At the N12 level, Ga_Ni in nickel monosilicide (Pmmn) (1 out of 16) shows a ΔE_sub of 2.74 eV.
At the r²SCAN0 level, a neutral Cu interstitial in Fe2P2O7 (P21/c) (44-atom cell) (remark: doubtful) shows a calculated maximum bandgap in the neighbourhood of the Fermi energy of 2.523 eV.
At the r²SCAN+SOC level, the (11-20) face of MgZnIn (P-6m2) (slab thickness = 9.3 Å) shows a work function Φ of 4.17 eV.
According to PBEsol, Ne_i (q = 0) in K4Ta3BiO12 (Im-3m) (40-atom supercell, referenced to the pure elements) has an energy of formation of 2.98 eV.
According to PBEsol, the (11-20) surface of CuH (P63mc) (5.7 Å film) has an electron affinity of 3.54 eV.
According to PET-OMAD-S (machine-learned potential), YSbS3 (P21/m) has a cell volume per atom of 22.3 A^3/atom.
According to PBEsol, As_Ge (6-fold site) in CuMn2Ge2 (P2/c) (1 out of 12) has a cell parameter a of 3.956 Å, a b lattice parameter of 6.696 Å, a cell parameter along the c axis of 4.972 Å, an average bond length at the dopant site (6 nearest neighbors) of 2.432 Å and a relative change in volume per atom of -0.114 %.
At the MACE-MPA-0 (machine-learned potential) level, Sr3SiS (Imma) shows a heat of formation of -0.92 eV atom⁻¹.
According to PET-OMat-S (machine-learned potential), Fe5Pt4Pd (P4/mmm) has a C44 of 179.7 GPa, a ν_VRH of 0.179, an aggregate compressional wave velocity V_P of 4.853 km s⁻¹, a shear sound speed (polycrystalline) of 3.034 km s⁻¹ and a Debye temperature from elastic wave velocities of 422.8 K.
According to HSE06, the (010) face of BaMg5Pt2 (Immm) (slab thickness = 12.2 Å) (remark: doubtful: it includes the strain energy of another functional's geometry) has a surface formation energy of 0.72 J m⁻².
At the r2SCAN level, Vac_Sr (q = 0) in SrPt3P (C2/m) (30-atom simulation cell) (remark: doubtful: the cells may differ in a second way, such as a distortion that only some of them made, so their differences needn't come from the stated change) shows a near-Fermi-level density of states (DOS, window half-width ≈ 0.4 eV) of 0.312 states/eV per atom.
According to vdW-DF-cx, Nb_Zn in rock-salt zinc(II) oxide (1 out of 16) (remark: doubtful: it includes the strain energy of another functional's geometry) has a ΔE_sub of 1.01 eV.
According to PBEsol, Ca2CrN3 (P-1) has a cell volume per atom of 13.3 A^3/atom. Experimentally, it has a volume of 13.78 Å³/atom (173 K, diffraction).
At the HSE06 level, N_i (q = 0) in Hf8CN7 (P2/m) (32-atom simulation cell) shows a near-Fermi-level density of states (DOS, window half-width ≈ 0.4 eV) of 0.172 states/eV per atom.
According to optB88-vdW, Zn_Ga in MAX-phase Ta2GaC (1 out of 8) has a near-Fermi-level density of states (DOS, window half-width ≈ 0.4 eV) of 0.366 states/eV per atom.
According to HSE06, a neutral Li interstitial in Y6UO12 (R-3) (38-atom cell, from the pure elements) (remark: doubtful: it includes the strain energy of another functional's geometry) has an energy of formation of -1.35 eV.
At the r2SCAN level, Zr_Ta (next to 4 Ge and 1 Si) in Ta2V2GeSi (P4mm) (1 out of 8) shows a cell parameter a of 3.572 Å, a cell parameter along the c axis of 7.059 Å, an average bond length at the dopant site (5 nearest neighbors) of 2.673 Å and a relative change in volume per atom of 1.245 %.
According to r2SCAN, Ta2RuCo3 (P63/mmc) has a near-Fermi-level density of states (DOS, window half-width ≈ 0.4 eV) of 1.106 states/eV per atom, a spin polarisation in the vicinity of the Fermi level of -13.39 % and a maximum spin magnetic moment on a single atom of 1.485 μB.
At the rVV10 level, RhMn2NiSe8 (C2/m) (remark: not the ground state) shows a mixing energy relative to RhNi3Se8 and RhMn3Se8 in the P-3m1 structure of 13.53 meV per atom and a ν_VRH of 0.325.
According to r2SCAN, ZrTiNi2Si2 (Amm2) (remark: doubtful: two programs disagree under PBEsol) has a cell parameter a of 3.626 Å, a b lattice parameter of 3.534 Å and a cell parameter along the c axis of 13.77 Å.
According to HISS+SOC, the (110) surface of Cs2KRhCl6 (Fm-3m) (14.9 Å film) has a calculated E_g^dir of 3.967 eV.
At the LDA level, Hg substituting for Ga (site 2 of 3) in In5Ga3Se5S3 (P3m1) (16.7% Hg) shows a calculated HOMO-LUMO energy gap ΔE_HL of 0.000 eV.
At the vdW-DF level, CuTeSe (P213) shows a near-Fermi-level density of states (DOS, window half-width ≈ 0.4 eV) of 0.688 states/eV per atom.
At the BEEF-vdW level, Mn6Co6WGe5 (P-62m) (distant dopant pair) (remark: doubtful: it includes the strain energy of another functional's geometry) shows a pair association energy (negative favors association) of 0.030 eV.